Calculated properties

compound	symmetry	theory	incompressibility [GPa]	experiment
Ra2U2O7	Imma, No. 74	r²SCAN+U	111	-
MnFe3Ga	P21/m	r2SCAN	132	-
Ti2CO	R-3m, No. 166	r2SCAN	239	-
stannite-type AZTS	-	r²SCAN+rVV10	65	-
Sr15LaBi12Br4	Im-3m, No. 229	LDA	35	-
Cs4K2Ti2O7	P21/c	r2SCAN	34	-
Ga2Al3SeI9	P1, No. 1	r2SCAN	5	-
Rb3Sc(BO3)2	Fd-3m, No. 227	r2SCAN	52	-
FePt2TaO8	Immm	r²SCAN+U	246	-
Y4InN3	P63/mmc	r2SCAN	118	-
ordered Sb2Te0.5Se2.5	R3m, No. 160	r²SCAN+rVV10	34	-
silicon dioxide	Pm, No. 6	r2SCAN	24	SiO2 (amorphous, fused silica): bulk modulus = 38 GPa
Bi12PtIr15Sb5S15	R3, No. 146	r²SCAN+rVV10	143	-
Mg7Sn2Sb2	R-3m, No. 166	r²SCAN+rVV10	47	-
Ta3S2	Aem2	r2SCAN	129	-
Ge4NbN7	F-43m, No. 216	r2SCAN	201	-
Sn3W2O9	P63/m	r2SCAN	21	-
MgIn3AsSe4	R3m, No. 160	r²SCAN+rVV10	27	-
Ni3InGa2	P-3m1	r2SCAN	142	-
Sn7Sb2Te2	R-3m, No. 166	PBEsol	50	-
La6Al14Sn18Ge2Sb19	P-3m1, No. 164	r2SCAN	51	-
PbNiO2	C2/c, No. 15	r²SCAN+U	27	-
LiY3ZnAs4	R3m, No. 160	r²SCAN+rVV10	77	-
CdIn2GeN4	Cmc2_1, No. 36	r2SCAN	148	-
rock-salt germanium monoarsenide	-	PBEsol	86	-
B1 scandium monoantimonide	-	r2SCAN	71	bulk modulus = 58 GPa (powder, synchrotron X-ray diffraction under pressure)
LaRuB4	Pbam, No. 55	r2SCAN	204	-
eta-aluminum trifluoride	-	r2SCAN	83	AlF3 (R-3c): bulk modulus = 53.06 GPa (powder, 295 K, diamond-anvil X-ray diffraction)
ordered Hf0.5Zr0.5Os	Fm-3m, No. 225	r2SCAN	228	-
ordered Mg0.7Cd0.3Se0.2S0.8	P3m1, No. 156	r2SCAN	57	-
NaThAgAs2	P3m1	r2SCAN	29	-
ordered Cd0.5Zn0.5Te0.5Se0.5	R3m, No. 160	r2SCAN	50	-